compound; space group; system; lab value; functional; formation energy per atom [eV atom⁻¹]
Bi2Te2Se; P-3m1; -; Bi2Te2Se (R-3m): formation enthalpy -102 kJ/mol (at 298 K, by electromotive force measurements); rev-vdW-DF2; -0.29
Nd2Zn3P4; P63/mmc; -; -; DFT-r2SCAN; -0.96
Ni1 Y3; Pnma; -; -; DFT-r2SCAN; -0.21
As2 O1 Yb4; I4/mmm; -; -; DFT-r2SCAN; -1.89
LaBiO2Se; Cmcm; -; -; r²SCAN+rVV10; -2.30
tetragonal NbO(PO₄); -; -; -; DFT-r2SCAN; -2.69
Bi1 Hg1 Pt2; P6̄m2; -; -; DFT-r2SCAN; -0.17
LuSbTe; P4/nmm; -; -; DFT-r2SCAN; -1.10
Ga1 Se2 Zn1; P3m1; -; -; r²SCAN+D4; -0.67
Ac2 Se1 Sr1 Te2; Immm; -; -; r²SCAN+rVV10; -1.94
H1 Na1 Se1; Pmn2₁; -; H1 Na1 Se1 (II, R-3m): formation enthalpy -27.8 kcal/mol, or -0.402 eV/atom; DFT-r2SCAN; -0.70
MgTcB4; Pbam; -; -; DFT-r2SCAN; -0.26
elpasolite Cs₂KLuF₆; -; -; -; r²SCAN+rVV10; -3.63
ordered Si₃I₀.₅Br₀.₅; Pm; without spin polarization; -; r²SCAN+D4; -0.16
ScHfCuZn; P4mm; -; -; DFT-PBEsol; -0.23
Cu3 Ga8 V2; I4̄3d; -; -; DFT-r2SCAN; -0.22